DFT results

r²SCAN+D3(BJ)-ATM predicts that orthorhombic Sc4CSeS2 (Cccm, No. 66) has an E_f of -1.79 eV/atom.
r²SCAN+rVV10 predicts that hexagonal VCo3 (P63/mmc, No. 194) has a computed VBM–CBM gap of 0.00 eV.
MACE-MPA-0 (machine-learned potential) predicts that tetragonal Sn3CGe2 (P-4m2, No. 115) (remark: without LO-TO splitting) has an ω_max(Γ) of 406 cm⁻¹.
DFT-PBEsol predicts that trigonal K2IrF6 (P-3m1, No. 164) has a density of states within about 0.2 eV of the Fermi energy of 0.804 states/eV per atom, a spin polarisation near the Fermi level of -97.45 % and a maximum local spin moment of 0.690 μB.
BEEF-vdW gives tetragonal Hf2VGe2 (P4/mbm, No. 127) an E_f of -0.55 eV/atom.
DFT-r2SCAN gives rhombohedral Sc5CuSe6S2 (R3m, No. 160) a CBM effective mass of 0.76 mₑ.
DFT-PBEsol predicts that La3Ga5SnO14 (P321) (-1% biaxial strain in the (0001) plane) (remark: doubtful) has a harmonic average of the effective mass of holes over crystal directions of 3.216 mₑ.
PET-OMat-S (machine-learned potential) predicts that cubic TiPdNi4 (F-43m, No. 216) (uniaxial [001] strain of +1.2%) has a volume per atom of 12.3 Å3/atom.
r²SCAN+D3(BJ) predicts that Br3F (Cmc21) has a harmonic average of the effective mass of holes over crystal directions of 2.306 mₑ.
DFT-r2SCAN gives orthorhombic SnGe11 (C222, No. 21) a longest Ge–X distance (X = first-shell neighbor) of 2.599 angstrom.
r²SCAN-L gives orthorhombic PtCuPTe2 (Cmc21, No. 36) a density of states within about 0.2 eV of the Fermi energy of 0.239 states/eV per atom.
DFT-HSE06 predicts that L12 Pt3Sn (Pm-3m) (+1% uniaxial strain along [111]) has a volume per atom of 16.2 Å3/atom. Measurements on unstrained Pt3Sn (Pm-3m) find a volume of 16.00 Å³/atom (diffraction).
DFT-r2SCAN predicts that orthorhombic CaCu3PdZn2 (Fmm2, No. 42) (remark: doubtful) has a density of states within about 0.2 eV of the Fermi energy of 0.336 states/eV per atom.
mBJ predicts that tetragonal BeAl2SiN4 (I-42m, No. 121) (remark: doubtful) has a harmonic average of the effective mass of holes over crystal directions of 0.794 mₑ.
DFT-r2SCAN predicts that tetragonal Pt2CuAl4 (I4/mmm, No. 139) has a ρ of 8.933 g/cm3, a mean nearest-neighbour (NN) spacing of 2.660 angstrom, a lattice parameter along the a axis of 2.836 angstrom, a lattice parameter c of 25.97 angstrom and a ⟨d⟩ from the Pt site to its 13 NNs of 2.761 angstrom.
DFT-r2SCAN gives tetragonal WCo3Si5 (I-4m2, No. 119) (-0.8% biaxial strain parallel to (001)) a volume per atom of 13.0 Å3/atom.
PET-OMAD-S (machine-learned potential) gives monoclinic NiPtBi3 (P21/m, No. 11) (uniaxial [001] strain of +1.5%) an E_strain of 0.885 meV/atom and a uniaxial tensile stress (negative in compression) of 0.849 GPa.
DFT-r2SCAN predicts that tetragonal MgCd4STe4 (I-4m2, No. 119) has a computed VBM–CBM gap of 1.38 eV.
SevenNet-0 (machine-learned potential) gives tetragonal Ta2CoIrSi2 (P-4m2, No. 115) (remark: without LO-TO splitting) an ω_max(Γ) of 336 cm⁻¹.
DFT-HSE06 gives HgSnS2 (Amm2) (on the lattice of PbSnS2) a computed VBM–CBM gap of 0.00 eV.
r²SCAN+rVV10 gives tetragonal HfMn2Ni9 (P4/mmm, No. 123) (uniaxial [100] strain of -1.5%) a density of states within about 0.4 eV of the Fermi energy of 0.591 states/eV per atom, a spin polarisation near the Fermi level of -25.10 % and a maximum local spin moment of 3.690 μB.
DFT-PBEsol gives LiAgSr2Te2F2 (P-4m2) a CBM effective mass of 0.23 mₑ.
DFT-PBEsol predicts that MAX-phase Cr2GaN has a volume per atom of 10.8 Å3/atom.
DFT-PBEsol gives orthorhombic Pb2ZrTiO6 (Pmm2, No. 25) (+1.5% biaxial (001) strain at constant perpendicular cell length) an E_strain of 5.269 meV/atom and a direction-averaged in-plane stress σip (positive for tension) of 4.426 GPa.